DFT results

Formula, Space group, Case, experiment, Theory, Remark, Result
Ba2SrTi3O9, Cmmm, +1.6% uniaxial strain along [100], -, SevenNet-l3i5 (machine-learned potential), -, volume 13 Å³ per atom
In3N2P, P3m1, -, -, DFT-PBE, -, density of states within about 0.4 eV of the Fermi level 0.075 states/eV per atom
Sn3SeTe2, I4/mmm, +5.4% shear strain between [001] and [100], -, DFT-PBEsol, -, mean distance to the nearest neighbour 3.021 Å; shortest distance from Se to its first shell of neighbours 2.955 Å; longest distance from Se to its first shell of neighbours 3.094 Å
ordered AuCl0.5Br0.5, P3m1, -, -, DFT (LDA), -, volume 23 Å³ per atom
CdSnZn2O4, Imm2, at 7.5 GPa, -, DFT (LDA), -, calculated band gap 0.0 eV
CoNiCuIn, F-43m, -, -, DFT-r2SCAN, -, net moment 0.5 μB per atom
thoria (ThO2), Fm-3m, -2% biaxial strain in the (001) plane, "unstrained ThO2 (Fm-3m): static permittivity 20.4 (295 K, infrared ellipsometry)", DFT-PBEsol, -, static permittivity 18
Te, Pm-3m, -3.6% biaxial strain in the (001) plane, -, DFT (LDA), doubtful: it includes the strain energy of another functional's geometry, energy relative to the unstrained cell 13.65 meV/atom
Pd3Ni3GeSi2, P-6, -3% biaxial strain in the (0001) plane, -, DFT-PBEsol, doubtful, energy relative to the unstrained cell 11.94 meV/atom
Pb2Si3, Cm, -, -, DFT-r2SCAN, doubtful: it includes the strain energy of another functional's geometry, energy of formation 0.3 eV per atom
germanium(IV) nitride (Ge3N4), I-43d, -, Ge3N4 (phase not stated): formation enthalpy -15.1 kcal/mol (298 K), PBE+D3, doubtful: it includes the strain energy of another functional's geometry, energy of formation -0.1 eV per atom
TaWMo2C4, P-6m2, -, -, DFT-r2SCAN, -, density of states within about 0.2 eV of the Fermi level 0.290 states/eV per atom
BeCrN2, P63/mmc, -, -, DFT-PBEsol, -, hole mass (harmonic mean over directions) 0.881 m_e
AlP, R-3m, on the lattice of GaP, unstrained AlP (F-43m): Debye temperature 687 K (300 K), DFT-PBE, -, elastic constant C33 182.1 GPa; elastic constant C44 35.56 GPa; Poisson's ratio (Hill average) 0.273; longitudinal speed of sound in a polycrystal 7.779 km/s; transverse speed of sound in a polycrystal 4.348 km/s; elastic Debye temperature 522.2 K
Ag4AlVO6, F222, +3% uniaxial strain along [010], -, DFT-PBE, -, "energy relative to the unstrained cell 1.610 meV/atom; uniaxial stress, positive in tension 1.596 GPa"
SbFeO3, R3c, -0.5% biaxial strain in the (0001) plane, -, LDA+U, -, largest spin moment on one atom 4.218 μB
Sc2AlN3, Immm, on the lattice of Sc2GaN3, -, RPBE, -, mean electron mass 0.35 electron masses
scandium niobate (ScNbO4), Cmmm, -, -, DFT-PBE, -, volume 12 Å³ per atom
B2 RuGa, Pm-3m, -, -, DFT-r2SCAN, -, density of states within about 0.2 eV of the Fermi level 0.832 states/eV per atom; mean Fermi velocity 5.122 10⁵ m/s
Mg3PtSe2Te2, Pmmm, -, -, DFT-PBEsol, -, calculated band gap 0.0 eV
L10 NiPt, -, -, "Pt0.5Ni0.5 (alloy, Fm-3m): formation enthalpy -9.264 kJ/mol (298 K, solid solution, from solid Pt and Ni)", DFT-PBE, doubtful, energy of formation -0.1 eV per atom
14H-SiC, P3m1, -3% biaxial strain in the (10-10) plane, "unstrained SiC (cubic, F-43m): smallest direct gap 6.0 eV (300 K)", HSE06@PBE, -, calculated smallest direct gap 3.857 eV
Cr3GaB4, Pmmm, +1.2% biaxial strain in the (001) plane, -, DFT-PBE, -, calculated band gap 0.0 eV
rock-salt PbTe, Fm-3m, -, "smallest direct gap 0.32 eV (rocksalt, 300 K, direct)", DFT-HSE06, -, calculated smallest direct gap 1.050 eV
TaNbN, P3m1, -, -, DFT-PBE, -, volume 14 Å³ per atom
BiInS3, -, "sheet, on the lattice of BiInSe3", -, HSE06+D4, -, calculated smallest direct gap 2.226 eV
Ge4SiC3, P3m1, -, -, DFT-PBEsol, -, volume 15 Å³ per atom
Os4GeSi3, R3, -, -, DFT-PBEsol, -, volume 14 Å³ per atom
SnSi2O6, C222, -, -, rSCAN, -, calculated smallest direct gap 3.869 eV
cubic boron phosphide, -, -, static permittivity 11, DFT-PBE, -, static permittivity 9
NbSnO4, Cmmm, at 3 GPa, -, DFT-PBE, -, volume 12 Å³ per atom
Na2ScTe2F, Cmmm, -, -, DFT-PBE, -, energy of formation -1.5 eV per atom